Computed values

With DFT (PBE), we obtain for LuSF [P2$_1$3] a ΔE$_f$ of -2.88 eV/atom. Calculations on LiBeN [P2$_1$/c] with hybrid DFT (HSE06) yield a net spin moment of 0.00 μB per atom. Calculations on FeRhAs [Pnma] with DFT (r2SCAN) yield a density of 9.01 g cm⁻³, an E$_{hull}$ (compound itself excluded from the hull) of 187 meV atom⁻¹ and an electronic DOS g(E$_F$) of 0.52 per eV per atom. Calculations on NaCuMn$_2$O$_6$ [R3] with r²SCAN+U yield a ΔE$_f$ of -1.63 eV/atom. With DFT (r2SCAN), we obtain for Mg$_2$Zr [P$\bar{3}$m1] a net spin moment of 0.00 μB per atom. With r²SCAN+U, we obtain for Sc$_2$V$_2$O$_7$ [Fd$\bar{3}$m] a maximum on-site magnetic moment of 0.82 μ_B and a saturation magnetization of 0.20 T. Calculations on delafossite copper(I) ferrite [R$\bar{3}$m] with r²SCANh yield a net spin moment of 0.00 μB per atom. In experiments on CuFeO2 (R-3m), the saturation moment per atom is 1.25 μB (delafossite, rhombohedral, powder, in a saturating field, 8 K, pulsed-field magnetization). Calculations on Ti$_6$RhIr [R$\bar{3}$] with DFT (PBE) yield a density of 7.64 g cm⁻³, an E$_{hull}$ (compound itself excluded from the hull) of 26 meV atom⁻¹, a crystal binding energy relative to isolated atoms of 6.09 eV/atom and an electronic DOS g(E$_F$) of 1.48 per eV per atom. With r²SCAN+U, we obtain for RbV$_2$F$_6$ [Imma] a density of 3.54 g cm⁻³, an E$_{hull}$ (compound itself excluded from the hull) of -10 meV atom⁻¹ and an electronic DOS g(E$_F$) of 0.18 per eV per atom. With DFT (r2SCAN), we obtain for Rb$_2$CuP$_3$S$_9$ [P1] a ΔE$_f$ of -0.63 eV/atom. Calculations on Hf2Au [I4/mmm] with DFT (r2SCAN) yield a ΔE$_f$ of -0.46 eV/atom. With an optimally tuned hybrid (PBE-based), we obtain for SrBe$_2$N$_2$ [I4/mcm] a tuned short-range exact-exchange admixture of 23.9 % and a spread of the Wannier function used for tuning of 1.80 Å². Calculations on VS [Pnma] (no spin) with r²SCAN+rVV10 yield a calculated E$_{gap}$ of 0.00 eV. With an optimally tuned hybrid (PBE-based, with a spin-orbit correction), we obtain for Sr2ZnO2Cl2 [I4/mmm] a calculated band gap indirectness (E$_{dir}$ − E$_g$) from the optimally tuned hybrid of 1.74 eV. Calculations on LiLaPtSn [F-43m] with DFT (PBE) yield a net spin moment of 0.00 μB per atom. Calculations on Rb2SnAs2 [Ibam] with hybrid DFT (HSE06) yield a calculated E$_{gap}$ of 1.50 eV. With DFT (r2SCAN), we obtain for Na$_5$Fe$_2$Cr$_3$S$_{10}$ [C2/m] a ΔE$_f$ of -1.09 eV/atom. With r²SCAN+rVV10, we obtain for CsScSi$_2$O$_5$(OH)$_2$ [P2$_1$] an atomic volume of 13.2 Å^3/atom. Calculations on NpOF$_2$ [P6$_3$/mmc] with r²SCAN+rVV10 yield a ΔE$_f$ of -3.85 eV/atom. With PBE+U, we obtain for NiFeO(PO$_4$) [C2/c] a density of 4.13 g cm⁻³. Calculations on Na$_2$Li$_4$Si$_2$O$_7$ [C2] with DFT (r2SCAN) yield an atomic volume of 11.0 Å^3/atom. Calculations on BeH$_3$BO$_4$ [P1] with r²SCAN+rVV10 yield a ΔE$_f$ of -1.86 eV/atom. With DFT (r2SCAN), we obtain for MoAl$_5$BC$_3$ [P3m1] a density of 3.92 g cm⁻³, an E$_{hull}$ (compound itself excluded from the hull) of 180 meV atom⁻¹, a crystal binding energy relative to isolated atoms of 5.38 eV/atom and an electronic DOS g(E$_F$) of 0.06 per eV per atom. Calculations on Ba$_3$Ir(CN)$_3$ [P6$_3$/m] with hybrid DFT (HSE06) yield a calculated minimum vertical gap between the valence and conduction bands of 1.72 eV. With hybrid DFT (HSE06), we obtain for CaFeO(AsO$_4$) [C2/c] a calculated E$_{gap}$ of 3.43 eV. With DFT (r2SCAN), we obtain for Co$_3$GeSi$_2$ [Pmc2$_1$] a density of 7.05 g cm⁻³, an E$_{hull}$ (compound itself excluded from the hull) of 47 meV atom⁻¹ and a crystal binding energy relative to isolated atoms of 4.87 eV/atom. With r²SCAN+rVV10, we obtain for BCl3 [P63/m] a density of 1.96 g cm⁻³ and a crystal binding energy relative to isolated atoms of 3.73 eV/atom. Experiment gives BCl3 (hexagonal, P63) a density of 1.8 g/cm³ (calculated from unit cell). Calculations on CsTaCl6 [P63mc] with HSEsol yield a calculated minimum vertical gap between the valence and conduction bands of 4.11 eV, a calculated E$_{gap}$ with SO coupling of 4.02 eV, a density of 3.16 g cm⁻³ and an E$_{hull}$ (compound itself excluded from the hull) of -76 meV atom⁻¹. Calculations on AcNiSn [Pnma] (no spin) with DFT (r2SCAN) yield an atomic volume of 24.3 Å^3/atom. With HSE06 with spin-orbit coupling, we obtain for CsTlCl$_2$ [Fm$\bar{3}$m] a difference between the minimum direct gap and the fundamental gap (HSE06+SOC) of 0.31 eV. Calculations on NiFeF$_6$ [P2$_1$/c] with DFT (r2SCAN) yield a calculated E$_{gap}$ of 0.91 eV. Calculations on CsNaAs$_2$O$_6$ [C2] with DFT (r2SCAN) yield a ΔE$_f$ of -1.62 eV/atom.